First-principles data

- LaCrTeO6 (P-31c, trigonal): Boltzmann equation in r2SCAN+U (remark: without scattering by spins) κ_L,max/κ_L,min at room temperature from the r²SCAN+U phonon BTE 1.37, lattice thermal conductivity along the least conductive direction at room temperature (BTE, r2SCAN+U) 6.27 W/mK, isotropically averaged lattice contribution to the thermal conductivity at room temperature (DFT+U, r2SCAN functional) 7.80 W/mK
- Al2Ta6O11 (P-3m1, trigonal): r²SCAN mean linear thermal expansion coefficient at room temperature within the full quasi-harmonic approximation (r2SCAN) 4.0 ppm/°C, percentage of the positive CTE contribution offset by negative-Grüneisen modes at room temperature (r2SCAN) 2 %, phonon thermal conductivity divided by linear expansion coefficient at room temperature from r2SCAN 6.32 MW/m
- Mg4P6N12Te (I-43m, cubic): r2SCAN, at 300 K with vibrations r2SCAN volume at room temperature including vibrational effects 13.05 Å^3/atom
- NaCuMgSiS4 (Pc, monoclinic): DD-RSH-CAM with spin-orbit coupling calculated bandgap energy 4.80 eV
- Mg30CdZnO32 (P4/mmm, tetragonal): HSE enthalpy of formation -2.69 eV per atom
- Zr3B2N2 (P-6m2, hexagonal): r²SCAN bulk modulus B_0 252 GPa
- WAs2Te2 (P3m1, trigonal): r2SCAN+rVV10 mean atomic volume 26.0 Å^3/atom
- ZnSc6S4 (Cmcm, orthorhombic): r²SCAN mean atomic volume 18.8 Å^3/atom
- Y2Co3Al9 (Cmcm): r²SCAN mean atomic volume 15.5 Å^3/atom; vs experiment: volume = 15.83 Å³/atom (diffraction)
- Hf3OS5 (P21/m, monoclinic): r2SCAN+rVV10 enthalpy of formation -2.11 eV per atom
- AuScS2 (Pnma, orthorhombic): r2SCANh high-frequency dielectric constant 7.86, min ω_opt(Γ) 40 cm⁻¹, top of the phonon spectrum at Γ with the LO–TO correction applied 403 cm⁻¹
- LuCuCdZnTe4 (R3m, rhombohedral), carriers: electrons: HSE06 with spin-orbit coupling where it matters, at 300 K electron density-of-states effective mass (HSE06) 1.83 m₀
- Bi2GeTe4 (R-3m, rhombohedral), temperature: 300: Boltzmann equation in r2SCAN+rVV10 mean phonon Γ/ω at room temperature (r2SCAN BTE) 8.52 %
- CsK8Br (P4/nmm, tetragonal): optB86b-vdW enthalpy of formation -0.36 eV per atom
- MnIr2Se4 (Fd-3m, cubic): r²SCAN G-modulus 39 GPa, Young's modulus of elasticity 102 GPa
- W3N2 (R-3m, rhombohedral), spin-orbit: if heavy: Eliashberg theory (on r2SCAN's linear response, with PBEsol's spin-orbit correction) superconducting critical temperature T_c (isotropic Migdal–Eliashberg, r2SCAN, with any spin–orbit coupling correction) 8.7 K, superconducting critical temperature T_c (anisotropic Migdal–Eliashberg) 9.7 K, λ_ep 0.84, Allen-Dynes logarithmic average frequency ω_ln (r2SCAN, any SOC correction included) 19.8 meV, Sommerfeld coefficient γ (r2SCAN, SOC-corrected where applicable) 9.41 mJ/(mol K²), clean-limit London penetration depth (r2SCAN, with any spin-orbit correction) 44 nm